Simulation summary

| Formula | Symmetry | Case | Functional | Remark | Result | lab value |
|---|---|---|---|---|---|---|
| Be<sub>2</sub>CdS<sub>2</sub>Se | R3m | - | CAM-B3LYP | - | computed E<sub>g</sub>^dir 4.939 eV | - |
| Cu2ZnGaTe4 | I-4 | +0.5% uniaxial strain along [100] | HSEsol | - | near-Fermi-level density of states (DOS, window half-width ≈ 0.2 eV) 0.386 states/eV per atom | - |
| AlCo<sub>2</sub>Ti | P4/mmm | lattice fixed to that of TiRu<sub>2</sub>Al | LAK | doubtful | magnetic moment per atom 0.35 Bohr magnetons per atom | unstrained AlCo2Ti (Fm-3m): saturation moment per atom = 0.1875 μB (5 K, SQUID magnetometry) |
| Se<sub>2</sub>TeZn<sub>3</sub> | I-4m2 | uniaxially strained by +2% along [100] | WC+SOC | - | computed E<sub>g</sub>^dir 0.588 eV | - |
| AlCdPd<sub>2</sub>Sr | I-4m2 | lattice fixed to that of SrPd<sub>2</sub>GaAl | HSE06 | - | elastic modulus C<sub>33</sub> 136.0 GPa; elastic modulus C<sub>44</sub> 25.37 GPa; Poisson's ratio (Hill) 0.406; longitudinal sound velocity v<sub>l</sub> (polycrystalline) 4.114 km s⁻¹; transverse elastic wave velocity in the polycrystal 1.639 km s⁻¹; Debye temperature from elastic constants 202.3 K | - |
| NbRh3 | P63/mmc | - | LDA | - | near-Fermi-level density of states (DOS, window half-width ≈ 0.2 eV) 0.649 states/eV per atom | - |
| C15 Ni<sub>2</sub>Pu | - | - | WC | - | spin polarisation near the Fermi level 83.70 %; largest single-site spin moment (m<sub>max</sub>) 4.674 Bohr magnetons | - |
| CdMg<sub>4</sub>S<sub>6</sub>Zn | P2/m | - | r2SCAN | - | cell volume per atom 17.9 Å^3/atom | - |